Simulation summary

[DFT (PBE)] Zr₄CN₃ (Pm3̄m, No. 221): density of states N(E) averaged over approximately EF ± 0.4 eV = 0.280 states/eV per atom
[PBE+D3(BJ)] Al₂In₂GaP₅ (Pm, No. 6), neutral In vacancy (site 4 of 4), cell size N_atoms = 40 (remark: doubtful: the moment doesn't fit the electron count, so bands are partly filled on this k-mesh): net spin magnetisation per cell = 0.569 μB, maximum site-projected spin moment = 0.204 μB
[HSE06 hybrid DFT] HgZnSSe (R3m, No. 160): computed Eg^dir = 1.119 eV
[WC] B3As2Sb (P3m1), (11-20) surface, 3.5 Å film (remark: doubtful: it includes the strain energy of another functional's geometry): surface formation energy = 1.1 J m-2
[DFT (PBE)] Ru₄AlGe₃ (Im3̄m, No. 229): E_form = -0.4 eV per atom
[DFT (PBEsol)] CuSn₄ (Ccce, No. 68), (110) slab, d_slab = 5.5 Å: density of states N(E) averaged over approximately EF ± 0.2 eV = 0.421 states/eV per atom
[RPBE] ZrSnSe₄ (Imma, No. 74), (110) slab, d_slab = 8.2 Å: ionization potential = 5.7 eV
[PBE+D3] zinc telluride (F4̄3m, No. 216), (110) slab, d_slab = 8.7 Å: conduction band minimum below the vacuum level = 3.4 eV; vs lab value: ZnTe (F-43m): electron affinity = 3.5 eV (300 K)
[DFT-LDA] AlN (F-43m): computed electronic band gap = 3.2 eV; vs lab value: band gap = 5.34 eV (zincblende)
[PBE+D3(BJ)] WMoS₄ (Cm, No. 8), two-dimensional structure, 2-layer-thick film: computed Eg^dir = 1.519 eV; vs lab value: bulk Mo0.5W0.5S2 (alloy, 2H, P63/mmc): smallest direct gap = 1.94 eV (80 K, reflectance spectroscopy)
[DFT-LDA] In₂SeS (R3m, No. 160), Cl-for-Se substitution, 25% Cl doping: computed width of the largest electronic gap close to EF = 0.299 eV, computed HOMO-LUMO gap = 0.000 eV
[DFT (PBE)] Ti (Fm-3m), (111) surface, 14.2 Å film: mean NN distance = 2.819 angstrom, film thickness measured between the outermost atomic centers = 11.62 angstrom, shortest interatomic distance = 2.780 angstrom